Computed values

| compound | symmetry | functional | volume per atom [Å³ per atom] | experimental value |
|---|---|---|---|---|
| hexagonal Cu₂S | P6₃22 | r²SCAN | 15.8 | Cu2S (P43212): volume = 15.02 Å³/atom (diffraction) |
| tetragonal K₂NiSnSe₄ | I4/mcm | r²SCAN | 27.4 | - |